{"compound": "Bi6O3GeS5", "space_group": "Cm", "system": "dopants close together", "method": "GW (G₀W₀@r2SCAN)", "calculated widest band gap in the vicinity of the Fermi level [eV]": 0.469, "calculated E_gap (HOMO-LUMO) [eV]": 0.469}
{"compound": "Ca3MgN", "space_group": "Pm-3m", "system": "Pb substituting for Mg, 1 in 8", "method": "DFT (r2SCAN)", "DOS near EF (about ±0.4 eV) [states/eV per atom]": 0.608}
{"compound": "Zr4Cd2O", "space_group": "P-1", "method": "DFT (PBEsol)", "DOS near EF (about ±0.4 eV) [states/eV per atom]": 0.805}
{"compound": "Zr6ZnSb2", "space_group": "P-62m", "system": "(10-10) surface, 19.8 Å film", "method": "DFT (LDA)", "DOS near EF (about ±0.2 eV) [states/eV per atom]": 0.863}
{"compound": "Mn3Ga2Al2", "space_group": "C2/m", "system": "(100) surface, 8.1 Å film", "method": "hybrid DFT (HSE06)", "DOS near EF (about ±0.2 eV) [states/eV per atom]": 0.465, "spin polarization P close to the Fermi level [%]": -30.65, "largest local magnetic moment (spin contribution) [Bohr magnetons]": 4.114}
{"compound": "KLiCu2Br4", "space_group": "I222", "method": "DFT (LDA)", "reciprocal of the direction-averaged inverse hole effective mass [mₑ]": 1.311}
{"compound": "NiTa2O6", "space_group": "P42/mnm", "method": "r2SCAN+rVV10", "magnetization M [Bohr magnetons per atom]": 0.22}
{"compound": "CaPtSi", "space_group": "P21/c", "system": "(010) facet, 8.6 Å thick layer", "method": "DFT (PBEsol)", "surface energy per unit area [J/m2]": 1.20}
{"compound": "LaPd4Hg", "space_group": "F-43m", "method": "hybrid DFT (HSE06)", "remark": "doubtful: it includes the strain energy of another functional's geometry", "formation enthalpy [eV atom⁻¹]": -0.81}
{"compound": "nickel metavanadate", "space_group": "Amm2", "system": "(010) facet, 10.7 Å thick layer", "method": "PBEsol+DMFT", "largest paramagnetic-state d-shell local moment at long times [Bohr magnetons]": 1.891, "highest instantaneous on-site magnetic moment of the d electrons [Bohr magnetons]": 1.930}
{"compound": "In2BiSe2S2", "space_group": "Imma", "method": "SevenNet-0 (machine-learned potential)", "bulk modulus B0 [GPa]": 48}
{"compound": "MgHg2Zn5S8", "space_group": "P3m1", "system": "Sb substituting for Zn (site 4 of 5), 1 in 15", "method": "DFT (r2SCAN)", "length of lattice vector a [angstrom]": 3.936, "cell parameter along the c axis [angstrom]": 26.09, "average bond length at the dopant site (4 nearest neighbors) [angstrom]": 2.754, "relative change in volume per atom [%]": 2.072}
{"compound": "CsSiP2O7F", "space_group": "P21", "system": "Sb substituting for P (site 2 of 2), 1 in 8", "method": "DFT (PBEsol)", "remark": "doubtful: the cell isn't fully relaxed", "substitution energy E_sub [eV]": 5.04}
{"compound": "Mg4Pd6SnPb", "space_group": "C2/m", "method": "vdW-DF-cx", "remark": "doubtful: it includes the strain energy of another functional's geometry", "excess enthalpy over a mechanical mixture of P-3m1 Mg2Pd3Sn and P-3m1 Mg2Pd3Pb [meV atom⁻¹]": -0.312}
{"compound": "CoPtCu", "space_group": "P4mm", "method": "WC", "magnetization M [Bohr magnetons per atom]": 0.63}
{"compound": "ScZrBi", "space_group": "I4/mmm", "system": "Nb substituting for Zr, 1 in 10", "method": "DFT (r2SCAN)", "length of lattice vector a [angstrom]": 4.228, "cell parameter along the c axis [angstrom]": 16.15, "average bond length at the dopant site (12 nearest neighbors) [angstrom]": 3.156, "relative change in volume per atom [%]": -0.742}
{"compound": "HfTi2N2", "space_group": "Immm", "system": "(010) surface, 4.1 Å film", "method": "DFT (r2SCAN)", "DOS near EF (about ±0.2 eV) [states/eV per atom]": 0.733}
{"compound": "BaCu2Al", "space_group": "P63/mmc", "method": "hybrid DFT (HSE06)", "DOS near EF (about ±0.2 eV) [states/eV per atom]": 0.461}
{"compound": "VNiSi", "space_group": "Pnma", "system": "(010) facet, 3.5 Å thick layer", "method": "PBEsol+DMFT", "largest paramagnetic-state d-shell local moment at long times [Bohr magnetons]": 0.972, "highest instantaneous on-site magnetic moment of the d electrons [Bohr magnetons]": 2.166, "quasiparticle mass enhancement": 1.837}
{"compound": "Bi2Te2S", "space_group": "C2/m", "method": "r2SCAN+D3(BJ)", "average volume per atom [Å³ per atom]": 31.8, "measured": "Bi2Te2S (R-3m): volume 32.29 Å³/atom (diffraction)"}
{"compound": "Sc4HfAl2", "space_group": "R-3m", "system": "(10-11) facet, 8.2 Å thick layer", "method": "DFT (LDA)", "DOS near EF (about ±0.2 eV) [states/eV per atom]": 1.675}
{"compound": "TaCoNiAl", "space_group": "F-43m", "method": "DFT (PBEsol)", "calculated band gap [eV]": 0.00}
{"compound": "ScMnF5", "space_group": "C2/c", "system": "neutral Cu interstitial, 28-atom cell", "method": "hybrid DFT (HSE06)", "calculated widest band gap in the vicinity of the Fermi level [eV]": 1.978, "calculated E_gap (HOMO-LUMO) [eV]": 1.978, "total spin magnetic moment of the cell [Bohr magnetons]": 19, "largest local magnetic moment (spin contribution) [Bohr magnetons]": 4.421}
{"compound": "ScHf5N6", "space_group": "C2/m", "system": "C substituting for N (site 1 of 2), 1 in 18", "method": "hybrid DFT (HSE06)", "DOS near EF (about ±0.4 eV) [states/eV per atom]": 0.236}
{"compound": "DyMn2Ge2", "space_group": "I4/mmm", "system": "(100) facet, 7.8 Å thick layer", "method": "PBEsol+SOC", "work function φ [eV]": 4.06}
{"compound": "LiCaGaN2", "space_group": "P21/c", "system": "(010) facet, 10.3 Å thick layer", "method": "r2SCAN+D4", "ionization potential (IP) [eV]": 4.00}
{"compound": "In2AlAs2Sb", "space_group": "Cm", "system": "(010) surface, 10.8 Å film", "method": "TPSS", "calculated minimum vertical band gap [eV]": 1.075}
{"compound": "Zr3CN2", "space_group": "P-6m2", "system": "neutral C monovacancy (V_{C}), 36-atom supercell, referenced to the pure elements", "method": "PET-OMat-S (machine-learned potential)", "formation enthalpy [eV]": 0.90}
{"compound": "MnPdNi2", "space_group": "P4/mmm", "system": "neutral Ni monovacancy (V_{Ni}), 32-atom supercell", "method": "DFT (r2SCAN)", "DOS near EF (about ±0.4 eV) [states/eV per atom]": 0.685, "spin polarization P close to the Fermi level [%]": -48.30, "total spin magnetic moment of the cell [Bohr magnetons]": 43.64, "largest local magnetic moment (spin contribution) [Bohr magnetons]": 3.955}
{"compound": "Ca3HfPd4", "space_group": "P4/mmm", "method": "DFT (r2SCAN)", "remark": "doubtful", "DOS near EF (about ±0.4 eV) [states/eV per atom]": 0.483}
{"compound": "K2IrBr6", "space_group": "C2/m", "method": "DFT (LDA)", "DOS near EF (about ±0.2 eV) [states/eV per atom]": 0.912, "largest local magnetic moment (spin contribution) [Bohr magnetons]": 0.000}
{"compound": "AgSnAsTe3", "space_group": "P21/m", "system": "Al substituting for Sn, 1 in 4", "method": "MVS", "calculated widest band gap in the vicinity of the Fermi level [eV]": 0.676, "calculated E_gap (HOMO-LUMO) [eV]": 0.000}